Simulation summary

Formula, Space group, System, Method, Remark, Result, measured
ScTiAl6, Fm-3m, -, HSE06, -, DOS within ~0.4 eV of EF 0.326 states/eV per atom, -
KNa2As, Pmmn, -, PBEsol, -, VRH shear modulus G 9.84 GPa; E_Hill 24.44 GPa; largest normal-mode wavenumber at the simulation cell's Brillouin-zone center 213.2 cm⁻¹; νH 0.242; longitudinal sound speed in the polycrystalline material 3.570 km/s; aggregate shear-wave velocity VS 2.083 km/s, -
VNbMoP3, R3, -, HSE06, -, cell volume per atom 14 Å^3/atom, -
W2Re, Cmmm, -, PBEsol, -, calculated E_gap 0.0 eV, -
La2W4Pb2SiGeC2, I4mm, -, PBEsol, -, formation energy -0.1 eV atom⁻¹, -
HfSnPtSe6, R3, -, HSE06+D3(BJ), -, calculated E_gap 1.1 eV, -
GaAl3P2Sb2, P-4m2, -1% uniaxial strain along [001], r2SCAN, -, mean strain normal to the load axis 0.317 %, -
Li2CdSiS3Te, Cm, -, PBEsol, -, harmonic mean of the directional hole effective masses 0.911 m0; VRH shear modulus G 16.63 GPa; E_Hill 43.86 GPa; largest normal-mode wavenumber at the simulation cell's Brillouin-zone center 512.2 cm⁻¹; νH 0.318; longitudinal sound speed in the polycrystalline material 4.198 km/s, -
1T-TaS2, P-3m1, +1.2% biaxial strain in the (0001) plane, r2SCAN, -, DOS within ~0.2 eV of EF 0.586 states/eV per atom; mean Fermi velocity ⟨vF⟩ 4.705 10⁵ m/s, -
YBiO2I2, P4mm, -, r2SCAN+D3(BJ), without LO-TO splitting, highest phonon wavenumber at q = 0 (without LO–TO splitting) 478 cm⁻¹, -
ZrWV4, F-43m, -, r2SCAN, without LO-TO splitting, highest phonon wavenumber at q = 0 (without LO–TO splitting) 337 cm⁻¹, -
Cu3Au-type MnPt3, -, -1.6% biaxial strain in the (110) plane, PBEsol, -, cell volume per atom 14 Å^3/atom, unstrained MnPt3 (Pm-3m): volume 14.83 Å³/atom (diffraction)
Ca2Pd3Au, R-3m, -, r2SCAN, -, a-axis length 5.490 Å; lattice parameter c 13.35 Å; density 8.528 g/cc; mean nearest-neighbour distance 2.890 Å, -
ZrAuCl6, P-1, -, optB88-vdW, -, calculated E_gap 0.0 eV, -
Bi2Se3, P-421c, -, PBEsol, -, calculated minimum direct band gap 0.571 eV, "Bi2Se3 (trigonal layered, R-3m): band gap 0.2 eV (optical measurement)"
Ca3PbS4, P4/mmm, -, HSE06, -, calculated E_gap 1.8 eV, -